DFT results

- KLi2BN2 (I4/mmm): r2SCAN hole conductivity effective mass (directional harmonic mean) 1.264 m_e
- SiS2 (P3221): r2SCAN mean atomic volume 22 Å³ per atom; vs measured: SiS2 (I-42d): volume = 21.34 Å³/atom (diffraction)
- InAl2 (R-3m): OFR2 formation energy from the elements 0.2 eV atom⁻¹
- Ge5SSe2Te2 (R3m): PET-OMat-S (machine-learned potential) mean atomic volume 25 Å³ per atom
- Zn3N2 (R-3c): TASK calculated direct band gap 0.631 eV; vs measured: Zn3N2 (Ia-3): optical gap = 1.28 eV (film, optical transmission)
- YPb2NbO6 (C2/m): SevenNet-0 (machine-learned potential) formation energy from the elements -2.3 eV atom⁻¹
- MoNiRu (P-6m2): SCAN+rVV10 formation energy from the elements 0.2 eV atom⁻¹
- SrTa2S6 (P-31m): HSE06 mean atomic volume 25 Å³ per atom
- SrCaZnAs2 (Cmc21): HSE06 longest As bond length in the first coordination shell 3.202 Å
- CrS (P63/mmc): PBEsol (remark: not the ground state) formation energy from the elements -0.5 eV atom⁻¹; vs measured: CrS (phase not stated): formation enthalpy = -155.7 kJ/mol (298 K)
- Zr2RhHg (P4/mmm): PBEsol theoretical density 10.67 g/cm³, mean nearest-neighbour (NN) spacing 2.877 Å, unit-cell parameter a 3.118 Å, unit cell dimension c 7.778 Å, ⟨d_NN⟩ (Rh site, 8-fold coordination) 2.810 Å
- MgB2C2 (I4/mcm): PBEsol+D3(BJ) calculated direct band gap 1.330 eV
- TiAl3 (Pm-3m), on the lattice of TiRu3: PET-OMat-S (machine-learned potential) (remark: without LO-TO splitting) ω_max(Γ) 403 cm⁻¹
- ZnS2 (Pa-3): r2SCAN mean atomic volume 18 Å³ per atom
- ordered Cs0.75Rb0.25Sr0.5Ca0.5As (Fmm2): r²SCAN+D3(BJ) (remark: doubtful: it includes the strain energy of another functional's geometry) formation energy from the elements -1.0 eV atom⁻¹
- ordered ZnS0.4Se0.2Te0.4 (R3m), +1.5% [1-100] uniaxial strain, lateral dimensions fixed: PBEsol (remark: without LO-TO splitting) ω_max(Γ) 319 cm⁻¹
- ScZn2 (P-3m1): WC formation energy from the elements -0.3 eV atom⁻¹
- K4InIBr4 (I4/m): r2SCAN average electronic part of the relative permittivity 3.148, orientationally averaged refractive index in the long-wavelength limit 1.774, n_e − n_o 0.208
- Cr7Ge (Pm-3): HISS average DOS within approximately ±0.2 eV of the Fermi level 0.460 states/eV per atom
- La3ZnCdSn2 (Imm2): PBEsol average DOS within approximately ±0.4 eV of the Fermi level 0.901 states/eV per atom, G_Hill 25.89 GPa, VRH Young's modulus 67.35 GPa, largest normal-mode wavenumber at the simulation cell's Brillouin-zone center 211.9 cm⁻¹, Poisson's ratio ν_H in the Hill approximation 0.301, longitudinal sound velocity v_l (polycrystalline) 3.623 km/s
- BaPtSeO6 (P312), constrained to the BaPtTeO6 lattice: r2SCAN min. optical phonon freq. at Γ (imag. as negative) 79.46 cm⁻¹, average electronic part of the relative permittivity 4.437, orientationally averaged refractive index in the long-wavelength limit 2.107, n_e − n_o -0.479
- Cu3AlGa2O6 (C2/m): HISS calculated direct band gap 3.838 eV
- ScHf4 (I4/m): r2SCAN formation energy from the elements 0.1 eV atom⁻¹
- MnAl3 (Pm-3m), under 12 GPa pressure: r2SCAN average DOS within approximately ±0.2 eV of the Fermi level 0.441 states/eV per atom, ⟨v_F⟩ 4.612 10⁵ m/s, spin polarization near the Fermi level -40.92 %, max. atomic spin moment m_s 2.334 μ_B